Computed values

DFT-PBEsol gives Li2HgGeTe4 [I-42m] a calculated E_g (direct) of 0.474 eV.

DFT-HSE06 gives RbAgCaH₄ [I4mm, #107] a calculated E_g (direct) of 3.138 eV.

DFT-HSE06 gives potassium magnesium vanadate [Cmcm, #63] a calculated E_g (direct) of 5.101 eV.

B1WC gives NbVO₅ [P4/nmm, #129] (pressure: 9 GPa) a calculated E_g (direct) of 3.086 eV.

HSEsol gives BaCuSi2P3 [P21/m] a calculated E_g (direct) of 1.772 eV.

DFT-PBEsol gives HfTiO4 [P21/m] a calculated E_g (direct) of 2.852 eV.

r²SCAN+SOC predicts that delafossite YCuO₂ [R3̄m, #166] ((112̄0)-plane biaxial strain: -2%) has a calculated E_g (direct) of 2.858 eV.

M06-SX predicts that RbAsS₂ [Cc, #9] has a calculated E_g (direct) of 3.102 eV.

TASK predicts that zinc silicon nitride [R3̄m, #166] (+1.5% uniaxial strain parallel to [0001]) has a calculated E_g (direct) of 4.263 eV.

HSE06+D3 predicts that BiSbTe₂Cl₂ [Pm, #6] has a calculated E_g (direct) of 1.789 eV.

revPBE0 gives Ga₃B₂P₅ [Imm2, #44] a calculated E_g (direct) of 2.374 eV.

DFT-PBEsol gives CsScCdF₆ [P312, #149] a calculated E_g (direct) of 5.213 eV.

MGGAC predicts that TiOsIrAl [F4̄3m, #216] has a calculated E_g (direct) of 1.042 eV.

HSEsol predicts that Na₂MgSiSe₄ [I4̄2m, #121] (same cell size and shape as Na₂CdSiSe₄) has a calculated E_g (direct) of 3.180 eV.

DFT-HSE06 predicts that BaZnOSe [Cmcm] has a calculated E_g (direct) of 3.015 eV.

As measured, SbNbO4 (Pna21) has a band gap of 3.1 eV (powder, diffuse reflectance). DFT-HSE06 predicts that SbNbO4 [Cmc21] has a calculated E_g (direct) of 3.582 eV.